Formula & Space group & Method & Remark & Result & measured \\
\hline
O$_{6}$Ra$_{2}$TcTi & Fm$\bar{3}$m & r2SCAN+U & - & energy of formation -2.83 eV per atom & - \\
NaS$_{8}$Zr$_{4}$ & F$\bar{4}$3m & DFT (PBE) & - & volume 24.1 Å³ per atom & - \\
Li4CuZnO4 & Pmm2 & r2SCAN meta-GGA & the magnetic order is undecided & net moment 0.10 μB per atom & - \\
KO$_{4}$V$_{2}$ & P2$_{1}$/m & DFT (PBE) & - & largest atomic moment 1.13 μB; magnetisation 0.37 T; size of the spin polarisation at Fermi level 100 %; lead of parallel spins over the best other order 0.0 meV per magnetic atom & - \\
NbVF6 & P-1 & r2SCAN+U+rVV10 & - & largest atomic moment 2.20 μB; magnetisation 0.43 T; lead of parallel spins over the best other order 3 meV per magnetic atom & - \\
Cu$_{2}$FO$_{4}$P & C2/c & r2SCAN meta-GGA & - & net moment 0.00 μB per atom & - \\
elpasolite BiCs$_{2}$F$_{6}$Na & - & DFT (PBE) & - & volume 20.5 Å³ per atom & volume = 19.40 Å³/atom (diffraction) \\
SrV$_{2}$O$_{6}$ (strontium metavanadate) & Pmn2$_{1}$ & r2SCAN+rVV10 & - & shear modulus 11 GPa; Young's modulus 27 GPa & - \\